According to r2SCAN meta-GGA, Sc5Pt2 (Ibam) has a formation energy per atom of -0.87 eV atom⁻¹.

At the r2SCAN+D4 level, Cd(H2PO2)2 (C2/c) shows a formation energy per atom of -1.20 eV atom⁻¹.

At the r2SCAN meta-GGA level, MgZn2Te3 (Cmc21) shows a formation energy per atom of -0.72 eV atom⁻¹.

According to r2SCAN meta-GGA, LaPd2Si (Pnma) has a formation energy per atom of -0.93 eV atom⁻¹.

According to r2SCAN+rVV10, LaRhSn (P-62m) has a formation energy per atom of -0.95 eV atom⁻¹.

At the r2SCAN+rVV10 level, 2H-WSe2 (P63/mmc) shows a formation energy per atom of -0.61 eV atom⁻¹. Measurements on it find a formation enthalpy of -190 kJ/mol (at 298 K).

At the r2SCAN meta-GGA level, Mg6Rh5Cu (Immm) shows a formation energy per atom of -0.44 eV atom⁻¹.

According to r2SCAN+rVV10, CoPd2Te2 (Ibam) has a formation energy per atom of -0.25 eV atom⁻¹.

At the r2SCAN+rVV10 level, CdVO3Cl (Pnma) shows a formation energy per atom of -2.10 eV atom⁻¹.

According to r2SCAN+rVV10, KAg2TaSe4 (Ama2) has a formation energy per atom of -0.73 eV atom⁻¹.

At the r2SCAN+rVV10 level, LaRhGa4 (Pmma) shows a formation energy per atom of -0.68 eV atom⁻¹.

According to r2SCAN meta-GGA, Cd2ZnS3 (Imm2) has a formation energy per atom of -0.85 eV atom⁻¹.